Formula  Symmetry  measured  Theory  Result
orthorhombic CsGeB<sub>3</sub>O<sub>7</sub>  Pna2<sub>1</sub>  -  vdW-DF3-opt2  ΔE<sub>f</sub> -2.37 eV/atom
cubic Ag<sub>7</sub>AsS<sub>6</sub>  P2<sub>1</sub>3  formation enthalpy = -201.9 kJ/mol (powder, 298 K, EMF with solid electrolyte)  optB86b-vdW  ΔE<sub>f</sub> -0.07 eV/atom
K2Au2SnS4  P-1  -  r2SCANh  theoretical min. direct gap 2.99 eV
CsIO3  R3m  volume = 20.37 Å³/atom (296 K, diffraction)  vdW-DF-cx  mean atomic volume 19.7 Å3/atom
columbite calcium metaniobate  -  static permittivity = 22.8 (298 K, component 11, at 5-500 kHz)  DFT (PBEsol)  ε(0) 20.3
Td-tungsten ditelluride  -  -  DFT (PBE)  spin moment of tungsten 0.00 μ_B
orthorhombic CaZn<sub>2</sub>  Imma  -  SCAN  bulk modulus 52 GPa
PbBi2S4  Pnma  -  HSEsol  theoretical bandgap energy 1.44 eV
Nb<sub>2</sub>CAs MAX phase  -  -  DFT (PBEsol)  ΔE<sub>f</sub> -0.74 eV/atom
rock-salt sodium hydride  -  formation enthalpy = -56.3 kJ/mol (rock-salt, 298 K)  BLYP  ΔE<sub>f</sub> -0.27 eV/atom
monoclinic LaVI<sub>5</sub>O<sub>16</sub>  P2<sub>1</sub>/c  -  SCAN  magnetization M 0.04 Bohr magnetons per atom
hexagonal MnPtGa  P6<sub>3</sub>/mmc  net moment = 1.1 μB/atom (saturated by a field of about 0.5 T along c, from 2 to 50 K, by magnetometry, on a single crystal)  PBE0  magnetization M 1.46 Bohr magnetons per atom